DFT results

DFT-r2SCAN run on BaCu8P4 (P-1, no. 2), zinc at the copper position (11-fold site), site fraction 1/16 finished: lattice constant a = 3.856 Å, lattice constant b = 7.428 Å, lattice constant c = 7.460 Å, mean distance from the doped site to its 11 nearest neighbours = 2.612 Å, change in volume per atom = 0.964 %
DFT-r2SCAN run on Al2Cu9Ge (P4/mmm, no. 123), indium at the germanium position, site fraction 1/4 finished: lattice constant a = 3.685 Å, lattice constant c = 10.85 Å, mean distance from the doped site to its 12 nearest neighbours = 2.659 Å, change in volume per atom = 1.043 %
DFT-r2SCAN run on Cd2MnO6Sb (C2/m, no. 12), mercury at the cadmium position, site fraction 1/8 (remark: not the ground state) finished: lattice constant a = 9.586 Å, lattice constant b = 5.430 Å, lattice constant c = 5.301 Å, mean distance from the doped site to its 5 nearest neighbours = 2.368 Å, change in volume per atom = 0.358 %
DFT-r2SCAN run on KLaO6Ti2 (P4/mmm, no. 123), hafnium at the titanium position, site fraction 1/8 finished: lattice constant a = 3.928 Å, lattice constant c = 7.900 Å, mean distance from the doped site to its 6 nearest neighbours = 2.041 Å, change in volume per atom = 1.907 %
DFT-r2SCAN run on SnGeSi8 (Cm) finished: lattice constant a = 20.46 Å, lattice constant b = 3.933 Å, lattice constant c = 5.574 Å, density = 3.201 g/cm³, mean distance to the nearest neighbour = 2.376 Å, β of the conventional cell = 105.8 °
DFT-HSE06 run on alpha-sodium hexafluoroaluminate, germanium at the aluminum position, site fraction 1/4 finished: lattice constant a = 5.447 Å, lattice constant b = 5.670 Å, lattice constant c = 9.560 Å, mean distance from the doped site to its 6 nearest neighbours = 1.979 Å, change in volume per atom = 2.788 %
DFT-PBEsol run on FeZr3 (P4/mmm, no. 123), manganese at the iron position, site fraction 1/8 finished: lattice constant a = 3.186 Å, lattice constant c = 7.345 Å, mean distance from the doped site to its 8 nearest neighbours = 2.724 Å, change in volume per atom = -0.095 %
DFT-r2SCAN run on AgLaMgY (P4mm, no. 99), lead at the magnesium position, site fraction 1/8 finished: lattice constant a = 3.746 Å, lattice constant c = 7.855 Å, mean distance from the doped site to its 14 nearest neighbours = 3.589 Å, change in volume per atom = 0.507 %
DFT-r2SCAN run on OSc2Y2 (P4/mmm, no. 123), zirconium at the scandium position (12-fold site), site fraction 1/12 finished: lattice constant a = 5.072 Å, lattice constant c = 4.237 Å, mean distance from the doped site to its 12 nearest neighbours = 3.378 Å, change in volume per atom = -0.508 %
DFT-r2SCAN run on BiLa2O2 (I4/mmm, no. 139), calcium at the lanthanum position, site fraction 1/10 finished: lattice constant a = 4.051 Å, lattice constant c = 14.48 Å, mean distance from the doped site to its 4 nearest neighbours = 2.322 Å, change in volume per atom = 0.452 %
DFT-r2SCAN run on Be2GeP4Si (I-4, no. 82) finished: lattice constant a = 5.154 Å, lattice constant c = 10.28 Å
DFT-r2SCAN run on IrPZr (P31m, no. 157), nickel at the iridium position, site fraction 1/9 finished: lattice constant a = 6.403 Å, lattice constant c = 3.893 Å, mean distance from the doped site to its 12 nearest neighbours = 2.760 Å, change in volume per atom = -0.831 %
DFT-r2SCAN run on AuNb7 (P4/mmm, no. 123), scandium at the niobium position (site 3 of 3), site fraction 1/28 finished: lattice constant a = 6.540 Å, lattice constant c = 3.365 Å, mean distance from the doped site to its 14 nearest neighbours = 3.074 Å, change in volume per atom = 0.541 %
DFT-r2SCAN run on Al3B2Ga3P8 (R3m, no. 160), silicon at the gallium position (site 2 of 3), dopant: Si, 11.1% finished: lattice constant a = 3.698 Å, lattice constant c = 73.50 Å, mean distance from the doped site to its 4 nearest neighbours = 2.249 Å, change in volume per atom = -0.628 %
DFT-r2SCAN run on Ti6CuAl5 (Cmmm), Nb substituting for Ti (next to 6 Al, 2 Cu and 4 Ti), 1 in 18 finished: lattice constant a = 3.927 Å, lattice constant b = 11.70 Å, lattice constant c = 8.216 Å, mean distance from the doped site to its 12 nearest neighbours = 2.810 Å, change in volume per atom = 0.227 %
DFT-r2SCAN run on K3Sb2 (C2/c, no. 15) finished: lattice constant a = 9.259 Å, lattice constant b = 9.535 Å, lattice constant c = 9.261 Å, density = 3.047 g/cm³, mean distance to the nearest neighbour = 3.280 Å, β of the conventional cell = 105.8 °
DFT-r2SCAN run on Ni2SnSb (Pmmn) finished: lattice constant a = 3.970 Å, lattice constant b = 5.059 Å, lattice constant c = 6.771 Å
DFT-r2SCAN run on Hf2InN (R3m, no. 160) finished: lattice constant a = 3.228 Å, lattice constant c = 22.30 Å, density = 12.03 g/cm³, mean distance to the nearest neighbour = 2.452 Å, shortest distance between two atoms = 2.233 Å
DFT-PBEsol run on SmNi3Ge3 (I4/mmm) finished: lattice constant a = 4.110 Å, lattice constant c = 24.91 Å [experiment: a = 4.066, c = 25.137 Å]
DFT-r2SCAN run on PdSe2 (palladium diselenide) (Pa-3, no. 205), yttrium at the palladium position, site fraction 1/8 finished: lattice constant a = 6.331 Å, mean distance from the doped site to its 6 nearest neighbours = 2.866 Å, change in volume per atom = 4.613 %
DFT-r2SCAN run on MgO8Sn2Zn3 (C2/m, no. 12), nitrogen at the oxygen position (next to 1 Mg, 2 Sn and 1 Zn), site fraction 1/16 finished: lattice constant a = 10.56 Å, lattice constant b = 6.245 Å, lattice constant c = 6.013 Å, mean distance from the doped site to its 4 nearest neighbours = 2.150 Å, change in volume per atom = 0.839 %
r2SCAN+rVV10 run on Bi4GeTe7 (P-3m1, no. 164), bromine at the tellurium position (site 3 of 4), site fraction 1/21 finished: lattice constant a = 4.387 Å, lattice constant c = 24.09 Å, mean distance from the doped site to its 3 nearest neighbours = 3.109 Å, change in volume per atom = 0.480 %
DFT-r2SCAN run on HP3-silicon disulfide finished: lattice constant a = 5.554 Å, lattice constant c = 8.695 Å [experiment: a = 5.42, c = 8.718 Å (X-ray diffraction)]
DFT-PBEsol run on CeMo6S8 (R-3), Cr substituting for Mo, 1 in 12 finished: lattice constant a = 8.918 Å, lattice constant c = 11.32 Å, mean distance from the doped site to its 9 nearest neighbours = 2.489 Å, change in volume per atom = -1.084 %
DFT-r2SCAN run on BiFeO6SrTi (R3, no. 146), nitrogen at the oxygen position (next to 1 Fe and 1 Ti), site fraction 1/24 (remark: not the ground state) finished: lattice constant a = 5.562 Å, lattice constant c = 13.73 Å, mean distance from the doped site to its 2 nearest neighbours = 1.860 Å, change in volume per atom = -0.557 %
DFT-r2SCAN run on AlCd2LiSe4 (I-4, no. 82), tin at the aluminum position, site fraction 1/5 finished: lattice constant a = 5.929 Å, lattice constant c = 11.95 Å, mean distance from the doped site to its 4 nearest neighbours = 2.698 Å, change in volume per atom = 2.158 %
DFT-r2SCAN run on Ge5Si7 (Pm, no. 6), carbon at the germanium position (site 1 of 5), site fraction 1/10 finished: lattice constant a = 5.414 Å, lattice constant b = 3.842 Å, lattice constant c = 11.55 Å, mean distance from the doped site to its 4 nearest neighbours = 2.019 Å, change in volume per atom = -5.426 %
DFT-r2SCAN run on cubic perovskite BaNbO3, tantalum at the niobium position, site fraction 1/7 finished: lattice constant a = 4.100 Å, mean distance from the doped site to its 6 nearest neighbours = 2.020 Å, change in volume per atom = 0.024 %
DFT-r2SCAN run on LuNbO8Si2 (I-4, no. 82) finished: lattice constant a = 4.713 Å, lattice constant c = 10.58 Å
r2SCAN+rVV10 run on As2Sn2Te5 (P-3m1, no. 164) finished: lattice constant a = 4.229 Å, lattice constant c = 17.22 Å
DFT-r2SCAN run on Cr2GaSe8V2 (Imm2, no. 44) finished: lattice constant a = 7.309 Å, lattice constant b = 7.366 Å, lattice constant c = 10.36 Å, density = 5.405 g/cm³, mean distance to the nearest neighbour = 2.440 Å, shortest distance between two atoms = 2.421 Å
DFT-HSE06 run on Cs2ThI6 (P-3m1) finished: lattice constant a = 8.619 Å, lattice constant c = 7.150 Å, density = 4.546 g/cm³, mean distance to the nearest neighbour = 3.306 Å, shortest distance between two atoms = 3.061 Å